Simulation summary

crystal  symmetry  experiment  method  calculated band-gap energy [eV]
chalcopyrite AgAlS2  I-42d  band gap 3.13 eV (single crystal, room-temperature gap)  G0W0 with spin-orbit coupling  3.44
GaGdO$_{3}$  Pnma  -  PBE0  6.45
O$_{32}$VZr$_{15}$  P1  -  HSE06  2.94
MgRh2Ge  Fm-3m  -  r²SCAN  0.00
Ag$_{8}$Hf$_{3}$O$_{32}$P$_{8}$Sn  P$\bar{1}$  -  r²SCANh  4.09
Ge$_{5}$Te$_{6}$  R$\bar{3}$m  -  HSE06  0.00
CoCr$_{8}$F$_{48}$Mg$_{3}$  P$\bar{1}$  -  r²SCAN+rVV10  0.00
Mg$_{2}$O$_{4}$Sn  Imma  -  HSE06  3.27
Ba$_{16}$O$_{15}$P  Im$\bar{3}$m  -  r²SCAN0  2.21
N$_{40}$Si$_{29}$Zr  Pm  -  HSE06  4.70
cristobalite-like GeSe$_{2}$  I$\bar{4}$2d  GeSe2 (amorphous): optical gap 2.18 eV (298 K, Tauc gap)  HSE06  2.37
Ba$_{2}$LaO$_{6}$Ru  C2/m  -  HSE06  2.42
Sr3CaHf4O12  Pm  -  an optimally tuned hybrid with spin-orbit coupling  6.65
Bi$_{2}$MgMnO$_{6}$  P2$_{1}$/c  -  HSE06  2.46
RuC4O4  Ibam  -  r²SCAN+rVV10  2.45
wurtzite InAs  P63mc  InAs (wurtzite, P63mc): band gap 0.48 eV (nanostructure, 10 K, polarized photocurrent spectroscopy)  G0W0 with spin-orbit coupling  0.30
InReTi$_{2}$  P4/mmm  -  r²SCAN  0.00
HfNbO4  C2/m, #12  -  r²SCAN  0.47
AgAlTe$_{4}$Zn$_{2}$  I$\bar{4}$  -  r²SCAN+rVV10  1.47
ordered SiTe$_{0.75}$Se$_{0.25}$  P2/c  -  r²SCAN+rVV10  0.00
CrCuS$_{4}$Zr  Imma  -  HSE06  0.88
CdZnTe2  I-42d  -  DD-RSH-CAM with spin-orbit coupling  1.98
Na$_{16}$PRb$_{8}$Sb$_{7}$Se$_{32}$  I$\bar{4}$2m  -  HSEsol  2.51
CuPtS$_{2}$Sb  Cmc2$_{1}$  -  HSE06  0.41